Calculated properties

According to DFT (PBEsol), rhombohedral Sn3PO4F3 in R3 has a low-frequency dielectric constant of 17.

According to DFT-LDA, tetragonal RbNa2SbO4 in I-42m has a low-frequency dielectric constant of 6.

At the r2SCAN+D3(BJ) level, monoclinic MgLa2TiO6 in C2/m (uniaxially strained by +2.4% along [001]) shows a low-frequency dielectric constant of 35. Experiment gives unstrained MgLa2TiO6 (P21/c) a static permittivity of 28.4 (powder, Hakki-Coleman microwave resonator).

According to SOGGA, Rb2CdF2I2 in I4/mmm (-0.5% biaxial strain in the (001) plane) has a low-frequency dielectric constant of 8.